Computed values

HfReSe2Te2 (P-6m2)
functional: BEEF-vdW
mean atomic volume: 26.6 Å^3/atom

hexagonal LiAuC2 (P-6m2)
functional: HSEsol
mean atomic volume: 15.9 Å^3/atom

MgCd3Te4 (Amm2)
functional: PET-OMat-S (machine-learned potential)
mean atomic volume: 35.9 Å^3/atom

tetragonal PdS (P42/mmc)
functional: DFT-r2SCAN
mean atomic volume: 18.8 Å^3/atom
measured: PdS (P42/m): volume = 17.07 Å³/atom (diffraction)

rhombohedral RbK2Cu3As2 (R-3m)
functional: DFT-PBEsol
mean atomic volume: 24.3 Å^3/atom

KNa2VO4 (I-42m), at 5 GPa
functional: DFT-PBEsol
mean atomic volume: 13.6 Å^3/atom

orthorhombic La2Ir2Zn (Immm)
functional: r2SCAN+rVV10
mean atomic volume: 21.7 Å^3/atom

cubic Fe7Ni (Im-3m)
functional: HSEsol
mean atomic volume: 11.6 Å^3/atom

rhombohedral HfTeH2 (R3m)
functional: TM
mean atomic volume: 13.4 Å^3/atom

cubic Pb2AlTaO6 (Fm-3m)
functional: DFT-r2SCAN
mean atomic volume: 12.1 Å^3/atom

NaLaHfSnO6 (R3)
functional: DFT-PBEsol
mean atomic volume: 13.0 Å^3/atom

La3Sb2Te (P-3m1)
functional: SevenNet-0 (machine-learned potential)
mean atomic volume: 34.9 Å^3/atom